Calculated properties

## cubic perovskite BZO
MACE-MPA-0 (machine-learned potential) results
volume: 15.4 Å³/atom
experiment: volume = 14.73 Å³/atom (diffraction)

## VSe2 (vanadium diselenide), Br dopant on a Se site (Br_Se) in a sheet, with 12.5% bromine
DFT-PBE results
density of electronic states g(E) within roughly 0.4 eV on either side of the Fermi level: 0.551 states/eV per atom
spin polarization P close to the Fermi level: -13.52 %
net spin magnetization integrated over the cell: 3.012 μ_B
maximum atom-resolved spin moment: 1.038 μ_B